| Formula | Space group | Case | Functional | Result | experimental value |
|---|---|---|---|---|---|
| trigonal Mg5ZnS2Te4 | P3m1, no. 156 | (0001)-plane biaxial strain: -1.2% | HSE | atomic volume 29 Å^3/atom | - |
| cubic RhBiSe | P2_13, no. 198 | at 10 GPa | HSE | lattice constant a 6.148 Å; crystallographic density D_x 11.17 g/cm³; mean nearest-neighbor separation 2.525 Å; mean distance d_avg of the 4 nearest atoms from the Bi site 2.640 Å | RhBiSe (P213) at ambient pressure: a = 6.283 Å; RhBiSe (pyrite type, P213) at ambient pressure: density = 10.47 g/cm³ (298 K, ordered, X-ray density) |
| monoclinic CaSiGeO5 | C2/c, no. 15 | - | r²SCAN | E_form -2.7 eV per atom | - |
| tetragonal Y5Ag | P4/mmm, no. 123 | - | r²SCAN | crystallographic density D_x 5.039 g/cm³; mean nearest-neighbor separation 3.353 Å; lattice constant a 3.573 Å; lattice parameter c 14.26 Å; mean distance d_avg of the 8 nearest atoms from the Ag site 3.133 Å | - |
| Ba2CuO3 | Immm | +0.5% uniaxial strain along [001] | GGA-PBEsol | lowest zone-center optical phonon frequency (negative if imaginary) 88.53 cm-1 | - |
| orthorhombic ordered Ta0.5Nb0.5W3 | Cmmm, no. 65 | - | r²SCAN | E_form -0.1 eV per atom | - |
| TaTiN2 | P31m | - | GGA-PBEsol | crystallographic density D_x 9.914 g/cm³; mean nearest-neighbor separation 2.041 Å; lattice constant a 5.113 Å; lattice parameter c 5.700 Å; average distance from the Ti site to its first coordination shell 2.087 Å | - |
| 2H-metallic silver | - | ε_biax = +2% in the (11-20) plane, all other strains zero | PET-OMat-S (machine-learned potential) | lowest zone-center optical phonon frequency (negative if imaginary) 42.64 cm-1 | - |